DFT results

1T-TiSe2 / PBE+D3(BJ) / a-axis length: 3.482 Å / lattice constant c: 5.867 Å / D_calc: 5.549 g/cm3 / average nearest-neighbor distance: 2.540 Å; vs experiment: a = 3.54, c = 6.01 Å (1T), density 5.26 g/cm³ (hexagonal)
Ga5AlP6 in P3m1, uniaxial strain ε = +1% along [1-100] / PBE / a-axis length: 3.908 Å / lattice constant c: 19.16 Å / D_calc: 3.705 g/cm3 / average nearest-neighbor distance: 2.384 Å / shortest P nearest-neighbour distance: 2.381 Å / longest P–X distance (X = first-shell neighbor): 2.395 Å
W5Mo2N7 in P-6m2 / r²SCAN / a-axis length: 2.861 Å / lattice constant c: 20.21 Å / D_calc: 14.01 g/cm3 / average nearest-neighbor distance: 2.171 Å / shortest N nearest-neighbour distance: 2.142 Å / longest N–X distance (X = first-shell neighbor): 2.250 Å
TaNbC2 in P-6, +1.6% biaxial strain in the (0001) plane / r²SCAN / a-axis length: 5.391 Å / lattice constant c: 5.923 Å / D_calc: 9.955 g/cm3 / average nearest-neighbor distance: 2.177 Å / shortest Ta nearest-neighbour distance: 2.200 Å / longest Ta–X distance (X = first-shell neighbor): 2.227 Å
cubic double perovskite Ba2BiSbO6 / r²SCAN / a-axis length: 8.581 Å / D_calc: 7.373 g/cm3 / average nearest-neighbor distance: 2.232 Å / minimum pair distance r_min around Bi sites: 2.298 Å; vs experiment: a = 8.579 Å (diffraction)
ordered In0.4Al0.6As in R3m / LDA / a-axis length: 4.095 Å / lattice constant c: 50.23 Å / D_calc: 4.680 g/cm3 / average nearest-neighbor distance: 2.479 Å / shortest Al nearest-neighbour distance: 2.427 Å / longest Al–X distance (X = first-shell neighbor): 2.484 Å
HfTi2NbN4 in P2/m, pressurized to 12 GPa / PBEsol / a-axis length: 5.230 Å / b: 3.017 Å / lattice constant c: 5.246 Å / D_calc: 8.997 g/cm3 / average nearest-neighbor distance: 2.117 Å / shortest Ti nearest-neighbour distance: 2.095 Å
MoSn3S8 in R-3m, (0001) biaxial strain, ε = +2% / PBE / a-axis length: 7.650 Å / lattice constant c: 17.62 Å / D_calc: 3.952 g/cm3 / average nearest-neighbor distance: 2.518 Å / shortest Sn nearest-neighbour distance: 2.629 Å / longest Sn–X distance (X = first-shell neighbor): 2.653 Å
HfPdS4 in P2/m / rVV10 / a-axis length: 5.665 Å / b: 3.647 Å / lattice constant c: 6.064 Å / D_calc: 5.477 g/cm3 / average nearest-neighbor distance: 2.485 Å / interaxial angle β in the conventional cell: 91.33 deg
Na2Mn2Ag3O6 in P-31m / PBE+U / a-axis length: 5.633 Å / lattice constant c: 6.232 Å
LiCoF4 in P2_1/c / PBE (remark: not the ground state) / a-axis length: 5.505 Å / b: 4.776 Å / lattice constant c: 5.617 Å / D_calc: 3.503 g/cm3 / average nearest-neighbor distance: 1.924 Å / interaxial angle β in the conventional cell: 114.4 deg; vs experiment: a = 5.435, b = 4.653, c = 5.539 Å (170 K, neutron powder diffraction, on the paper's own axes)
ordered Mg0.2Zn0.8O in I-4m2 / r²SCAN / a-axis length: 3.228 Å / lattice constant c: 22.75 Å / D_calc: 5.127 g/cm3 / average nearest-neighbor distance: 1.972 Å
Ni2Cu3 in I4/mmm, uniaxial strain ε = +1% along [110] / PBEsol / a-axis length: 2.490 Å / lattice constant c: 17.60 Å / D_calc: 9.375 g/cm3 / average nearest-neighbor distance: 2.469 Å / shortest Cu nearest-neighbour distance: 2.467 Å / longest Cu–X distance (X = first-shell neighbor): 2.535 Å
Ag2VCrO4 in P2/c / PBE+U / a-axis length: 6.464 Å / b: 6.116 Å / lattice constant c: 5.344 Å / interaxial angle β in the conventional cell: 104.7 deg
ReWMo2O12 in I4mm / PBEsol / a-axis length: 7.517 Å / lattice constant c: 7.768 Å / D_calc: 5.705 g/cm3 / average nearest-neighbor distance: 1.821 Å / shortest O nearest-neighbour distance: 1.744 Å / longest O–X distance (X = first-shell neighbor): 1.912 Å
ordered Mg0.6Zn0.4O in R-3m / PBEsol / a-axis length: 2.997 Å / lattice constant c: 36.64 Å / D_calc: 4.959 g/cm3 / average nearest-neighbor distance: 2.111 Å / shortest Mg nearest-neighbour distance: 2.097 Å / longest Mg–X distance (X = first-shell neighbor): 2.114 Å
BiRuO3 in R3c / PBEsol / a-axis length: 5.735 Å / lattice constant c: 12.41 Å / D_calc: 10.09 g/cm3 / average nearest-neighbor distance: 2.098 Å / shortest O nearest-neighbour distance: 2.034 Å / longest O–X distance (X = first-shell neighbor): 2.053 Å
YPd2Si2 in I4/mmm / PBE / a-axis length: 4.149 Å / lattice constant c: 9.995 Å / D_calc: 6.908 g/cm3 / average nearest-neighbor distance: 2.550 Å; vs experiment: a = 4.128, c = 9.857 Å (powder, X-ray diffraction)
ordered Sn0.125Ge0.875Se0.625Te0.375 in Pm, (001) biaxial strain, ε = +4.5% / rev-vdW-DF2 / a-axis length: 9.219 Å / b: 4.246 Å / lattice constant c: 12.18 Å / D_calc: 5.295 g/cm3 / average nearest-neighbor distance: 2.654 Å / shortest Se nearest-neighbour distance: 2.556 Å
SnSiGe2 in Cm, +2% biaxial strain in the (001) plane / r²SCAN / a-axis length: 13.90 Å / b: 4.197 Å / lattice constant c: 7.083 Å / D_calc: 4.776 g/cm3 / average nearest-neighbor distance: 2.479 Å / shortest Si nearest-neighbour distance: 2.400 Å
NaMn4O8 in C2/m / PBE+U / a-axis length: 10.34 Å / b: 5.809 Å / lattice constant c: 6.741 Å / interaxial angle β in the conventional cell: 120.8 deg
VPtTe4 in P2/m, (100) biaxial strain, ε = +1.5% / PBE+D3(BJ) / a-axis length: 5.522 Å / b: 3.892 Å / lattice constant c: 6.940 Å / D_calc: 8.424 g/cm3 / average nearest-neighbor distance: 2.701 Å / shortest Te nearest-neighbour distance: 2.683 Å
SiGe in P3m1, at 2 GPa / PBEsol / a-axis length: 3.893 Å / lattice constant c: 12.76 Å / D_calc: 3.996 g/cm3 / average nearest-neighbor distance: 2.368 Å / shortest Ge nearest-neighbour distance: 2.383 Å / longest Ge–X distance (X = first-shell neighbor): 2.448 Å
VSnSe4, two-dimensional crystal, uniaxial ε = -2% along the shortest lattice translation / PBEsol / a-axis length: 3.395 Å / b: 6.617 Å / average nearest-neighbor distance: 2.514 Å / thickness excluding van der Waals radii: 3.144 Å / shortest Se nearest-neighbour distance: 2.463 Å / longest Se–X distance (X = first-shell neighbor): 2.732 Å
RuSn2 in I4/mcm / r²SCAN / a-axis length: 6.386 Å / lattice constant c: 5.775 Å / D_calc: 9.545 g/cm3 / average nearest-neighbor distance: 2.793 Å / shortest Ru nearest-neighbour distance: 2.793 Å / longest Ru–X distance (X = first-shell neighbor): 2.888 Å; vs experiment: a = 6.389, c = 5.693 Å (diffraction)
ordered InP0.5As0.5 in P-4m2, (110) biaxial strain, ε = +1.6% / PBEsol / a-axis length: 4.223 Å / lattice constant c: 6.058 Å / D_calc: 5.161 g/cm3 / average nearest-neighbor distance: 2.584 Å / shortest As nearest-neighbour distance: 2.628 Å / longest As–X distance (X = first-shell neighbor): 2.628 Å
RbKRhF6 in F-43m / PBEsol / a-axis length: 8.404 Å / D_calc: 3.822 g/cm3 / average nearest-neighbor distance: 2.160 Å / shortest Rb nearest-neighbour distance: 2.976 Å / longest Rb–X distance (X = first-shell neighbor): 2.976 Å
ordered InGa0.5Al0.5O3 in P-6m2, uniaxial strain ε = +1.5% along [11-20] / LDA / a-axis length: 3.257 Å / lattice constant c: 11.81 Å / D_calc: 6.398 g/cm3 / average nearest-neighbor distance: 1.941 Å / shortest O nearest-neighbour distance: 1.853 Å / longest O–X distance (X = first-shell neighbor): 2.168 Å
SnPb2CGe2 in P3m1 / PBE / a-axis length: 3.662 Å / lattice constant c: 13.27 Å / D_calc: 7.437 g/cm3 / average nearest-neighbor distance: 2.562 Å
RhMn3O6 in P21/c / PBE+U / a-axis length: 5.088 Å / b: 5.243 Å / lattice constant c: 9.497 Å / interaxial angle β in the conventional cell: 122.0 deg
Sn2PtSe6 in P-3m1, uniaxial strain ε = -1.2% along [11-20] / PBE+D3(BJ) / a-axis length: 3.816 Å / lattice constant c: 16.80 Å / D_calc: 7.157 g/cm3 / average nearest-neighbor distance: 2.654 Å / shortest Sn nearest-neighbour distance: 2.714 Å / longest Sn–X distance (X = first-shell neighbor): 2.730 Å
Ca2FeMoBi4 in P-4m2, at 1.5 GPa / PBE / a-axis length: 4.394 Å / lattice constant c: 10.69 Å / D_calc: 8.594 g/cm3 / average nearest-neighbor distance: 2.993 Å / shortest Mo nearest-neighbour distance: 2.802 Å / longest Mo–X distance (X = first-shell neighbor): 3.107 Å